LaPd₂Ga₃ (P6/mmm, #191) / OFR2 / volume per atom: 17.9 Å^3/atom; vs observed: volume = 18.29 Å³/atom (diffraction)
Ca₂AuBi (Fm3̄m, #225), (001) plane strained biaxially by -0.75% / DFT-PBEsol / strain-induced change in total energy: 1.059 meV per atom / mean biaxial stress (tension positive): -0.812 GPa
Cu₂Ga₂Se₃Te (C2, #5), under +2.4% shear between [100] and [010] / DFT-HSE06 / average nearest-neighbor distance ⟨dNN⟩: 2.453 angstrom / shortest Ga–X distance (X in the first shell): 2.428 angstrom / d_max from Ga to its first coordination shell: 2.606 angstrom
W₂Nb₂Ge₃Si₅ (P4mm, #99) / WC / electronic DOS in a window of about ±0.4 eV centered on the Fermi energy: 0.270 states/eV per atom
BaSrCu₂P₂ (P3̄m1, #164) / r2SCAN+D4+SOC / ΔEf: -0.90 eV per atom
BaSI (Immm, #71) / DFT-r2SCAN / lowest optical-branch frequency at the BZ center (negative for an imaginary mode): 43.06 1/cm / average high-frequency dielectric constant: 3.627 / orientationally averaged refractive index in the long-wavelength limit: 1.905
ZrGa2Al3 (P-4m2) / DFT-r2SCAN / electronic DOS in a window of about ±0.4 eV centered on the Fermi energy: 0.365 states/eV per atom / maximum zone-centre vibrational frequency of the computational cell: 331.5 1/cm
phi-AgIn₂ (I4/mcm, #140), at p = 2 GPa / DFT-r2SCAN / volume change: -2.959 %
Mg₂GaBiO₆ (R3, #146), (101̄0) plane strained biaxially by -3% / DFT-r2SCAN / lowest optical-branch frequency at the BZ center (negative for an imaginary mode): 184.5 1/cm / average high-frequency dielectric constant: 4.492 / orientationally averaged refractive index in the long-wavelength limit: 2.119
GaPS2Se2 (C2), on the lattice of InPS2Se2 / DFT-HSE06 / calculated Eg (direct): 3.133 eV
Ga3AlAsN3 (Pm) / DFT-HSE06 / volume per atom: 13.7 Å^3/atom
CsRbCd₂P₂ (P4mm, #99), (001) plane strained biaxially by +1.6% / PET-MAD-S 1.6+D3(BJ) (machine-learned potential) (remark: without LO-TO splitting) / top zone-centre optical mode: 238 1/cm